Crystal & Symmetry & System & experimental value & Theory & Remark & Atomic volume [Å³ per atom] \\
\hline
Al$_3$Rh$_5$ & No. 65 & +1% biaxial strain in the (010) plane & - & HSE06 & - & 13.5 \\
H$_{16}$O$_4$P$_2$Si$_6$ & No. 2 & - & - & SevenNet-l3i5+D3(BJ) (machine-learned potential) & - & 12.0 \\
Co$_8$Hf & No. 139 & - & - & MACE-MPA-0 (machine-learned potential) & - & 11.9 \\
In4GaN5 & I-4 & - & - & PBEsol & - & 14.6 \\
C$_4$Se$_6$ & No. 14 & - & - & rVV10 & - & 22.3 \\
HgSTe$_3$Zn$_3$ & No. 160 & +1.5% biaxial strain in the (0001) plane & - & Stillinger-Weber (force field) & - & 27.5 \\
Au$_2$Se$_5$Sr$_2$Ti & No. 12 & - & - & SevenNet-l3i5 (machine-learned potential) & - & 24.7 \\
BCuSSe & No. 9 & +0.8% biaxial strain in the (100) plane & - & PET-OMAD-S (machine-learned potential) & - & 15.2 \\
AuBr$_5$C$_3$ClN & No. 11 & - & - & HSE06+D3 & doubtful: the cell's symmetry or starting geometry may have kept it from a lower structure & 26.6 \\
Ag$_3$O$_4$P & No. 218 & -0.8% uniaxial strain along [001] & unstrained Ag3O4P (P-43n): volume 13.68 Å³/atom (diffraction) & HSE06 & - & 13.9 \\
AlAs$_2$Ga$_4$Sb$_3$ & No. 44 & +1% biaxial strain in the (100) plane & - & PET-OMAD-S (machine-learned potential) & - & 26.5 \\
Co$_3$MoW$_2$ & No. 25 & -1.2% biaxial strain in the (010) plane & - & HISS & - & 12.6 \\
Ga3PBiSb & P3m1 & - & - & LDA & - & 25.9 \\
MoReTe4 & P-6m2 & - & - & LDA & - & 23.7 \\
C$_2$Co$_4$RhRuSc$_2$ & No. 139 & - & - & r²SCAN & - & 12.1 \\
Ru$_6$Ti$_5$W & No. 65 & - & - & r2SCAN+D3(BJ) & - & 14.3 \\
B$_6$MgV$_2$ & No. 191 & - & - & PBEsol & - & 8.1 \\
CrCuPd6 & P4/mmm & - & - & HSE06 & not the ground state & 14.6 \\
Sn2GeSi & R-3m & +2.4% biaxial strain in the (11-20) plane & - & PET-OMat-S (machine-learned potential) & - & 29.9 \\
F$_6$SrW & No. 225 & started as Fm-3m & - & PET-MAD-S 1.6 (machine-learned potential) & - & 21.2 \\
CdPb$_4$Te$_5$ & No. 12 & at 4.5 GPa & - & PBEsol & - & 29.6 \\
Mg2Pt4B & Cmmm & at 12 GPa & - & HSE06 & - & 14.0 \\
Cs$_2$F$_6$Ir & No. 225 & +3% biaxial strain in the (111) plane & unstrained Cs2F6Ir (P-3m1): volume 18.78 Å³/atom (296 K, diffraction) & r²SCAN & - & 20.9 \\
Au$_5$CaSi$_2$ & No. 71 & -0.5% uniaxial strain along [010] & - & PBEsol & - & 18.5 \\
InGeTe2 & Imma & - & - & PET-MAD-S 1.6 (machine-learned potential) & - & 28.5 \\
ClO$_3$RbRe & No. 11 & - & - & PBEsol & doubtful: it relaxed to a cell whose proportions differ from the given one's by over 8% & 20.5 \\
Hg$_3$MgS$_2$Se$_2$ & No. 160 & -1% biaxial strain in the (0001) plane & - & PBEsol & - & 26.2 \\
Br$_5$ClRb$_2$Zr & No. 107 & - & - & PBEsol & - & 32.6 \\
ScNi2Si3 & I4/mmm & +2% uniaxial strain along [100] & - & PBEsol & - & 14.0 \\
Al$_7$As$_7$InP & No. 8 & -1.5% biaxial strain in the (100) plane & - & r²SCAN & - & 22.7 \\
Mn4N & Pm-3m & -0.8% uniaxial strain along [111] & unstrained Mn4N (Pm-3m): volume 11.57 Å³/atom (diffraction) & LDA & - & 9.6 \\
TiMnAs & P-62m & spins 120° order & - & AM05 & - & 13.4 \\